First-principles data

Task: estimate the HISS result for Ga4Pt6CaSr (P6/mmm).
Answer: calculated band gap 0.00 eV

Q: What does r2SCAN+D4 give for C2H6Hg2O6S2 (C2/c) (at 3 GPa) (remark: doubtful)?
A: The reciprocal of the direction-averaged inverse hole effective mass is 1.407 mₑ.

Task: estimate the r²SCAN result for purple plague (Al2Au) (Fm-3m).
Answer: D(E) averaged from about 0.2 eV below to about 0.2 eV above EF 0.294 states/eV per atom and average electron speed at the Fermi level 11.26 10⁵ m/s

Task: estimate the PBEsol result for LaYScAlO6 (R3) (+1.6% biaxial strain in the (0001) plane).
Answer: V/N 11.9 Å3/atom

Task: estimate the PBEsol result for W2RuNi2Si4 (P3m1).
Answer: c33 294.1 GPa, c44 74.43 GPa, ν_VRH 0.340, polycrystalline P-wave velocity 5.740 km s⁻¹, shear sound speed (polycrystalline) 2.828 km s⁻¹ and Debye characteristic temperature from elastic data 387.0 K

Q: What does r²SCAN give for TaPd6Al (P4/mmm) (+2% uniaxial strain along [001])?
A: The D(E) averaged from about 0.2 eV below to about 0.2 eV above EF is 0.134 states/eV per atom, the E(ε) − E(0) is 3.473 meV/atom and the axial stress under uniaxial loading (tensile positive) is 3.784 GPa.

Task: estimate the HSE06 result for A15 SnV3 (biaxial ε∥ = -1.5%, (111) plane).
Answer: V/N 14.7 Å3/atom
Measurements on unstrained SnV3 (Pm-3n) find a volume of 15.35 Å³/atom (diffraction).

Q: What does r²SCAN give for InGaAl2P2SbAs (Cm)?
A: The d_min(Ga–first shell) is 2.448 angstrom and the largest Ga–ligand distance in the first coordination shell is 2.584 angstrom.

Task: estimate the SevenNet-0 (machine-learned potential) result for AlNiPdHf (P-3m1).
Answer: V/N 15.9 Å3/atom

Q: What does SevenNet-0 (machine-learned potential) give for Mn4TaTi (P-3m1) (remark: without LO-TO splitting)?
A: The ω_max(Γ) is 297 cm^-1.

Q: What does rev-vdW-DF2 give for C26H10F4S4 (P21/c) (at 1 GPa) (remark: doubtful)?
A: The reciprocal of the direction-averaged inverse hole effective mass is 4.556 mₑ.

Task: estimate the PBEsol+D3(BJ) result for LaSH (P-6m2) (at 3 GPa).
Answer: calculated band gap 1.83 eV